First-principles data

Q: What does PBE+U give for LaVF6 [Cmme]?
A: The atomic volume is 13.0 Å3/atom.

Task: estimate the GGA-PBEsol result for NbNiSi4 [F222] (at 8 GPa).
Answer: density of states within about 0.2 eV of the Fermi energy 0.680 states/eV per atom

Q: What does rigid-ion Morse (force field) give for orthorhombic TiSiO4 (titanium orthosilicate) [Cmmm] (-0.8% biaxial strain in the (010) plane)?
A: The energy relative to the unstrained structure is 2.516 meV per atom and the average in-plane stress (σ_xx + σ_yy)/2 (tensile > 0) is -5.460 GPa.

Task: estimate the rev-vdW-DF2 result for monoclinic ordered Sn0.75Ge0.25S2 [P2/m] (on the lattice of Sn3GeSe8).
Answer: mean distance to the closest neighbouring atom 2.591 angstrom and avg. NN distance at the S site (3 neighbors) 2.616 angstrom

Q: What does r²SCAN give for rhombohedral ordered PdSe0.75S1.25 [R3] (+3% biaxial strain in the (10-10) plane, other dimensions held)?
A: The density of states within about 0.4 eV of the Fermi energy is 0.581 states/eV per atom and the average in-plane stress (σ_xx + σ_yy)/2 (tensile > 0) is 5.282 GPa.

Q: What does DFT-LDA give for a sheet of Sn2GeSe6?
A: The wavenumber of the lowest-lying optical phonon at the Brillouin zone centre (negative if imaginary) is 51.70 cm-1.

Task: estimate the rev-vdW-DF2 result for SnPbSSe [Pm].
Answer: unit-cell edge length a 4.366 angstrom, b lattice parameter 4.196 angstrom, length of lattice vector c 11.72 angstrom, calculated density 6.759 g/cm³, mean distance to the closest neighbouring atom 2.737 angstrom and conventional-cell β 90.38 deg

Task: estimate the GGA-PBEsol result for orthorhombic Cd7 Hg1 Se6 Te2 [Amm2].
Answer: E_form -0.47 eV atom⁻¹

Task: estimate the vdW-DF result for ZnO [F-43m].
Answer: atomic volume 12.9 Å3/atom
As measured, ZnO (P63mc) has a volume of 11.90 Å³/atom (298 K, diffraction).

Task: estimate the PBE+D3(BJ) result for 1T-HfS2 [P-3m1] (+2% uniaxial strain along [1-100]).
Answer: hole conductivity effective mass (directional harmonic mean) 0.666 m_e, energy relative to the unstrained structure 3.622 meV per atom and applied uniaxial stress (σ > 0 for tension) 2.665 GPa

Task: estimate the HSE06@PBE result for a freestanding sheet of Mo1 Se3 Te1 W1 (-0.75% uniaxial strain in its plane, at right angles to a shortest lattice vector) (remark: doubtful).
Answer: ionization energy 5.40 eV

Task: estimate the optB88-vdW result for monoclinic Al1 As1 Ga1 P1 [Pm].
Answer: hole conductivity effective mass (directional harmonic mean) 0.225 m_e

Task: estimate the HSE result for cubic BiAlO3.
Answer: calculated VBM–CBM gap 2.82 eV

Q: What does GGA-PBEsol give for trigonal Al3 Cu4 Ga1 O8 [P-3m1]?
A: The E_form is -1.93 eV atom⁻¹.

Task: estimate the PET-OMat-S (machine-learned potential) result for PdAuBi8 [C222].
Answer: atomic volume 29.5 Å3/atom

Q: What does GGA-PBEsol give for VMoN2 [P-3m1] (+2.4% biaxial strain in the (0001) plane, other dimensions held)?
A: The mean distance to the closest neighbouring atom is 2.111 angstrom, the shortest center-to-vertex distance in the N coordination polyhedron is 2.087 angstrom and the longest N bond length in the first coordination shell is 2.185 angstrom.

Task: estimate the HSE06@PBE result for zinc-blende BeS [F-43m] (+1.5% uniaxial strain along [001], other dimensions held).
Answer: calculated min. direct gap 6.726 eV

Q: What does PET-OMAD-S (machine-learned potential) give for orthorhombic Hf1 N3 Zr2 [Cmcm]?
A: The modulus of rigidity (Hill average) is 142.6 GPa, the polycrystalline Young's modulus (Hill) is 359.9 GPa, the polycrystalline Poisson's ratio ν (Hill average) is 0.263, the isotropic aggregate V_P is 6.796 km/s, the polycrystalline transverse sound velocity is 3.857 km/s and the Debye temperature Θ_D from the average sound velocity is 563.4 K.

Task: estimate the DFT-LDA result for a sheet of Ge4SSeTe2.
Answer: hole conductivity effective mass (directional harmonic mean) 0.394 m_e

Task: estimate the MACE-MPA-0 (machine-learned potential) result for orthorhombic Al3 Bi1 La2 S9 [Cmmm] (at 6 GPa).
Answer: atomic volume 19.4 Å3/atom

Q: What does rVV10 give for 3R-molybdenum(IV) telluride?
A: The atomic volume is 26.8 Å3/atom.
In the lab, MoTe2 (P63/mmc) shows a volume of 24.96 Å³/atom (diffraction).

Q: What does rev-vdW-DF2 give for beta-tungsten monoboride (+0.75% uniaxial strain along [001])?
A: The density of states within about 0.2 eV of the Fermi energy is 0.397 states/eV per atom and the average electron speed at the Fermi level is 6.689 10⁵ m/s.

Q: What does r²SCAN give for AlBNP [P3m1]?
A: The calculated VBM–CBM gap is 1.60 eV.

Q: What does HSE06@PBE give for monoclinic Au1 In1 S3 [Cc] (+1.5% biaxial strain in the (001) plane, other dimensions held)?
A: The calculated VBM–CBM gap is 2.03 eV.

Q: What does GGA-PBEsol give for Li2HfN2 [P-3m1]?
A: The calculated min. direct gap is 2.658 eV.

Q: What does r²SCAN+rVV10 give for monoclinic Hf1 Mg4 O8 Zr1 [C2/m] (on the lattice of Mg4HfTiO8) (remark: doubtful)?
A: The hole conductivity effective mass (directional harmonic mean) is 1.801 m_e.

Task: estimate the GGA-PBE result for tetragonal Cu2 Ni1 [I4/mmm].
Answer: atomic volume 11.5 Å3/atom

Q: What does revPBE give for cubic In2O (diindium monoxide) [Pn-3m]?
A: The wavenumber of the lowest-lying optical phonon at the Brillouin zone centre (negative if imaginary) is -90.72 cm-1.

Task: estimate the MACE-MPA-0 (machine-learned potential) result for Sc5PtSb3 [P63/mcm] (+3% biaxial strain in the (0001) plane).
Answer: energy relative to the unstrained structure 19.63 meV per atom and average in-plane stress (σ_xx + σ_yy)/2 (tensile > 0) 4.634 GPa

Task: estimate the PET-OMAD-S (machine-learned potential) result for tetragonal Cs2AgBiI6 (caesium silver bismuth iodide) [P4/mmm].
Answer: atomic volume 43.8 Å3/atom

Q: What does AM05 give for rock-salt lanthanum monosulphide?
A: The density of states within about 0.2 eV of the Fermi energy is 0.564 states/eV per atom and the average electron speed at the Fermi level is 6.986 10⁵ m/s.

Task: estimate the GGA-PBEsol result for hexagonal Co1 Cu5 Ni4 [P-6m2] (at 10 GPa).
Answer: atomic volume 10.3 Å3/atom